First-principles data

Sc2GaTe (Cmcm), (010) surface by PBEsol -> WF 3.86 eV
Mg4Ag3Sn intermetallic (Im-3m), (211) slab by r2SCAN -> WF 3.96 eV
Ca2Mg2Al15 (R-3m), (10-11) surface by r2SCAN -> WF 3.86 eV
ErZn12 intermetallic (I4/mmm), (001) slab by r2SCAN -> WF 4.28 eV
Nb2Al (P42/mnm), (001) surface by r2SCAN -> WF 3.99 eV
LiPb3 (I4/mmm), (110) surface by r2SCAN -> WF 3.64 eV
HfVIr intermetallic (Imma), (103) slab by r2SCAN -> WF 4.06 eV
6H-SrIrO3 (C2/c), (130) slab by r2SCAN -> WF 4.53 eV; vs observed: SrIrO3 (orthorhombic perovskite, Pnma): work function 5.3 eV (film, XPS secondary electron cut-off)
zirconium tantalum nitride (Zr3TaN4) (R-3m), (01-15) slab by r2SCAN -> WF 2.81 eV
B2 ScPt (Pm-3m), (111) surface by r2SCAN -> WF 3.55 eV
actinium germanide (AcGe2) (I41/amd), (112) slab by r2SCAN -> WF 3.57 eV
ZrTiAl intermetallic (P63/mmc), (11-24) slab by r2SCAN -> WF 3.86 eV